Computed values

| formula | symmetry | system | functional | remark | result | measured |
|---|---|---|---|---|---|---|
| hexagonal Zr3O | P6322 | +1.5% biaxial strain in the (11-20) plane | r²SCAN | - | c-axis length 5.275 Å; density 6.598 g/cm³; mean nearest-neighbour distance 2.268 Å; minimum first-shell distance around Zr 2.258 Å; distance from Zr to its farthest first-shell neighbor 2.297 Å; lattice strain perpendicular to the (11-20) planes -1.577 % | Zr3O (P6322): a = 5.617, c = 5.185 Å (powder, doped, neutron diffraction) |
| Ag4Sn2BiSb | F222 | - | PBEsol | doubtful: the cell's symmetry or starting geometry may have kept it from a lower structure | c-axis length 11.40 Å | - |
| rhombohedral CsCl3 | R-3m | - | PBEsol | doubtful | c-axis length 20.60 Å | - |
| hexagonal HfCo6Ge6 | P6/mmm | +0.8% biaxial strain in the (10-10) plane | r²SCAN | - | c-axis length 7.741 Å; density 9.532 g/cm³; mean nearest-neighbour distance 2.441 Å; minimum first-shell distance around Co 2.409 Å; distance from Co to its farthest first-shell neighbor 2.618 Å; lattice strain perpendicular to the (10-10) planes -0.513 % | - |
| tetragonal NdPd2Sn2 | I4/mmm | -3% uniaxial strain along [100] | PBEsol | - | c-axis length 11.03 Å; density 8.928 g/cm³; mean nearest-neighbour distance 2.785 Å; minimum first-shell distance around Nd 3.464 Å; distance from Nd to its farthest first-shell neighbor 3.630 Å; avg. transverse strain ε_T 1.502 % | - |
| tetragonal V4CrMn | P4/mmm | +1.2% biaxial strain in the (100) plane | r²SCAN | - | c-axis length 8.953 Å; density 6.860 g/cm³; mean nearest-neighbour distance 2.497 Å; minimum first-shell distance around Cr 2.503 Å; distance from Cr to its farthest first-shell neighbor 2.503 Å; lattice strain perpendicular to the (100) planes -0.799 % | - |
| rhombohedral VO (vanadium monoxide) | R-3m | started as C2/m | r²SCAN | doubtful | c-axis length 8.621 Å | - |
| trigonal Hf3ZrSb2As2 | P-3m1 | +1.5% biaxial strain in the (10-10) plane | r²SCAN | - | c-axis length 26.77 Å; density 9.570 g/cm³; mean nearest-neighbour distance 2.729 Å; minimum first-shell distance around Sb 2.935 Å; distance from Sb to its farthest first-shell neighbor 2.986 Å; lattice strain perpendicular to the (10-10) planes -1.467 % | - |
| rhombohedral Si5GeSn4 | R3m | +0.5% biaxial strain in the (10-10) plane | r²SCAN | - | c-axis length 51.48 Å; density 4.368 g/cm³; mean nearest-neighbour distance 2.456 Å; minimum first-shell distance around Sn 2.581 Å; distance from Sn to its farthest first-shell neighbor 2.845 Å; lattice strain perpendicular to the (10-10) planes -0.273 % | - |
| tetragonal La3AuN3 | P4/mmm | +2.25% uniaxial strain along [100] | r²SCAN | - | c-axis length 9.072 Å; density 8.334 g/cm³; mean nearest-neighbour distance 2.332 Å; minimum first-shell distance around N 2.088 Å; distance from N to its farthest first-shell neighbor 2.684 Å; avg. transverse strain ε_T -0.575 % | - |
| tetragonal Lu3PdNi2 | P4/mmm | +1% biaxial strain in the (100) plane | r²SCAN | - | c-axis length 10.16 Å; density 11.18 g/cm³; mean nearest-neighbour distance 2.870 Å; minimum first-shell distance around Lu 2.852 Å; distance from Lu to its farthest first-shell neighbor 3.581 Å; lattice strain perpendicular to the (100) planes -0.889 % | - |
| tetragonal CdCuZn2Se4 | I-42m | - | r²SCAN | doubtful | c-axis length 11.61 Å | - |